With PBEsol, we obtain for cadmium lead chloride (CdPb2Cl6) (#162) a computed energy band gap of 2.17 eV. Measurements on Si0.5Ge0.5 (alloy, amorphous) find an optical gap of 1.43 eV (film, hydrogenated a-Si,Ge:H, about 50 at.% Ge, magnetron sputtered, Tauc plot). With PBEsol0, we obtain for SiGe (P-6m2) a computed energy band gap of 1.48 eV. Calculations on a (110) slab of indium arsenide (InAs) (around 9 angstroms thick, outermost arsenic swapped out for phosphorus) with PBEsol yield a computed energy band gap of 0.88 eV. With WC, we obtain for barium tantalum tin oxide (Ba2TaSnO6) (#225) a computed energy band gap of 0.00 eV. With SCAN, we obtain for Au4N3Br2Cl (C2) a computed energy band gap of 0.00 eV. Calculations on the V-Co-Pd-Ni compound VCoPd3Ni3 (#115) with PW91 yield a computed energy band gap of 0.00 eV. As measured, bulk ZrTiO4 (alloy, Pbcn) has a band gap of 3.65 eV (diffuse reflectance at room temperature). Calculations on the (100) facet of zirconium titanium oxide (ZrTiO4) (#51) (7.8 Å slab) with r2SCAN yield a computed energy band gap of 2.83 eV. Calculations on SnTi2Si3O12 (#1) with HSEsol yield a computed energy band gap of 5.44 eV. With PBE, we obtain for GeSi3 (#12) a computed energy band gap of 0.52 eV. Calculations on the (010) surface of LiBeBO3 (P-1) (11.9 Å film) with HSE06@PBE yield a computed energy band gap of 6.31 eV. Calculations on indium gallium selenide (InGaSe2) (#186) with PBE+D3 yield a computed energy band gap of 0.41 eV. With r2SCAN, we obtain for a cotunnite-type CaH2(010) slab (3.5 Å slab) a computed energy band gap of 4.09 eV. Calculations on barium iron oxide (BaFeO3) (#221) with PBE yield a computed energy band gap of 0.00 eV. With PBE, we obtain for the (11-20) facet of indium aluminum oxide (InAlO3) (#160) (8.2 Å slab) a computed energy band gap of 1.45 eV. With HSE06@PBE, we obtain for a two-dimensional crystal of PbFCl-type CaHBr (3 monolayers) a computed energy band gap of 5.48 eV. With HSE06, we obtain for lead tin telluride (PbSnTe2) (#123) a computed energy band gap of 0.34 eV.